According to r²SCAN+rVV10, orthorhombic CaCl2 [Pnnm] has a density of 2.25 g/cm³, an energy above competing phases of 10 meV/atom and a cohesive energy of 4.41 eV/atom. Experimentally, CaCl2 (Pnnm) has a density of 2.152 g/cm³ (C35) and a cohesive energy of 1217.4 kJ/mol (298 K, enthalpy of atomisation at 298.15 K).
According to r²SCAN+U+rVV10, Rb2CrTiCl6 [C2] has a calculated least direct gap of 1.20 eV.
At the DFT (r2SCAN) level, NaLi2Si [P63/mmc] shows a density of 1.32 g/cm³, an energy above competing phases of 221 meV/atom, a cohesive energy of 2.21 eV/atom and a states at Fermi level of 0.58 per eV per atom.
At the PBE+U level, 2H-BaMnO3 [P63/mmc] shows a largest atomic moment of 2.64 μB, a magnetisation of 0.00 T and a lead of parallel spins over the best other order of -73 meV per magnetic atom. When it is measured, the ordered moment is 1.31 μB (for Mn, 1.7 K, neutron powder diffraction).
At the DFT (r2SCAN) level, LaNi2Si2 [I4/mmm] shows a density of 6.37 g/cm³, a cohesive energy of 5.29 eV/atom and a states at Fermi level of 0.71 per eV per atom.
At the DFT (r2SCAN) level, La2Pt2InH2 [P4/mbm] shows a net magnetic moment of 0.0 μB per atom.
According to r²SCAN+rVV10, ZnBeB2O5 [P-1] has a formation energy of -2.4 eV per atom.
According to DFT (r2SCAN), NbNi8 [I4/mmm] has a density of 9.29 g/cm³, an energy above competing phases of 29 meV/atom, a cohesive energy of 4.95 eV/atom and a states at Fermi level of 1.09 per eV per atom.
At the DFT (r2SCAN) level, Cs2KYI6 [Fm-3m] shows a formation energy of -1.7 eV per atom.
According to r²SCAN+rVV10, LuTiO3 [Pnma] has a calculated band gap of 0.1 eV.
At the DFT (r2SCAN) level, Ti5CrSb2 [I4/mcm] shows a bulk modulus of 115 GPa.
According to HSE06 under pressure (with r²SCAN+rVV10's cells and pressures), K3AgBr4 [Pm-3m] has a HSE06 gap's slope with the logarithm of the volume of 0.58 eV and a least direct HSE06 gap's slope with the logarithm of the volume of -1.46 eV.
According to r²SCAN+rVV10, Tl2PbF6 [P-3m1] has a net magnetic moment of 0.0 μB per atom.
At the hybrid DFT (HSE06) level, BiAsO3 [P-1] shows a calculated least direct gap of 3.23 eV.
At the r²SCAN+rVV10 level, AgFeCl3 [C2221] shows a formation energy of -0.9 eV per atom.
According to DFT (r2SCAN), LiAlSi2O6 [C2/c] has an electronic permittivity by r2SCAN of 2.76.
According to r²SCAN+U, CuMn2F6 [Cmc21] has a formation energy of -2.5 eV per atom.
According to DFT (r2SCAN), Cs2SnF6 [P-3m1] has a shear modulus of 12 GPa and a Young's modulus of 31 GPa.
According to r²SCAN+U, CsFe2F7 [Pmc21] has a largest atomic moment of 4.03 μB, a magnetisation of 0.00 T and a lead of parallel spins over the best other order of -120 meV per magnetic atom.
According to r²SCAN+rVV10, GdMgAu2 [I4/mmm] has a density of 11.54 g/cm³, a cohesive energy of 4.14 eV/atom and a states at Fermi level of 0.519 per eV per atom.
According to hybrid DFT (HSE06), hexagonal HgO has a calculated least direct gap of 2.61 eV.
According to DFT (r2SCAN), CaCd2As2 [P-3m1] has a density of 5.69 g/cm³, an energy above competing phases of -86 meV/atom and a cohesive energy of 2.74 eV/atom. Experiment gives it a density of 5.74 g/cm³ (CaAl2Si2 type, X-ray density, X-ray diffraction).
According to DFT (r2SCAN), SrMnP2 [Amm2] has a largest atomic moment of 3.69 μB, a magnetisation of 0.00 T and a lead of parallel spins over the best other order of -525 meV per magnetic atom.
According to r²SCAN+rVV10, ReTcBr8 [P2] has a volume of 28 Å³ per atom.